First-principles data

With PBE, we obtain for ordered InP0.4As0.4Sb0.2 [Imm2] ((001) in-plane biaxial strain of -3%) an a of 4.242 Å, a lattice parameter b of 21.26 Å, a c lattice constant of 6.355 Å, a crystallographic density Dx of 5.260 g/cm^3, an avg. NN distance rNN of 2.615 Å and a smallest first-neighbour distance of phosphorus of 2.566 Å.
Calculations on CsLiCdF4 [P4/mmm] with PET-OMat-S (machine-learned potential) yield a V/N of 21.1 Å3/atom.
With PBEsol0, we obtain for LaCuOSe [P4/nmm] (-1% biaxial strain in the (110) plane) a calculated minimum direct band gap of 3.319 eV. Measurements on unstrained LaCuOSe (P4/nmm) find a band gap of 2.82 eV.
Calculations on Mo [Im-3m] (at 6 GPa) with LDA yield a calculated bandgap energy of 0.00 eV. Experiment gives Mo (Im-3m) at ambient pressure a band gap of 0 eV (a metal, no gap).
With PBEsol, we obtain for La3Sc2N5 [C2/m] (under 6 GPa pressure) an a of 11.66 Å, a lattice parameter b of 3.416 Å, a c lattice constant of 8.488 Å, a crystallographic density Dx of 6.525 g/cm^3, an avg. NN distance rNN of 2.322 Å and a smallest first-neighbour distance of scandium of 2.214 Å.
With PBEsol, we obtain for B3 AlP (lattice parameters set to GaP values) an avg. NN distance rNN of 2.354 Å and a ⟨d⟩ from the Al site to its 4 NNs of 2.354 Å.
With PET-MAD-S 1.6+D3(BJ) (machine-learned potential), we obtain for HfSnI8 [P2] an E_f of -0.99 eV/atom.
With LDA, we obtain for ordered Ba0.5Ca0.5FCl [R-3m] (remark: doubtful) a hole eff. mass (directional harmonic avg.) of 4.059 m_0.
Calculations on Cs2SnPCl [P-6m2] with PBEsol yield a calculated bandgap energy of 0.00 eV.
With SCAN, we obtain for HfWSe2Te2 [P3m1] a DOS within ~0.2 eV of EF of 0.265 states/eV per atom.
With PBE, we obtain for TaMnMoP3 [R3] a DOS within ~0.2 eV of EF of 0.645 states/eV per atom, a spin polarization ratio near the Fermi energy of -6.26 %, a largest on-site spin moment of 1.015 μ_B, an unscreened plasma energy averaged over polarisation directions of 3.325 eV, an ab-plane unscreened plasma frequency of 2.851 eV and a ħω_p,c of 4.112 eV.
With PBE+U, we obtain for SrTa4V2O16 [Amm2] an a of 3.832 Å, a lattice parameter b of 10.23 Å and a c lattice constant of 14.78 Å.
Calculations on HfSi2O6 [C222] (under 12 GPa pressure) with PBEsol yield an average electron effective mass of 0.63 m_0.
Calculations on CoSnS3 [R3c] (without spin polarization) with PBEsol yield a calculated bandgap energy of 0.00 eV.
With PW91, we obtain for SnZnO2 [P4mm] a calculated bandgap energy of 1.52 eV.
With PBE, we obtain for HfTi3Se5O3 [Pmm2] (remark: doubtful: it includes the strain energy of another functional's geometry) an E_f of -1.69 eV/atom.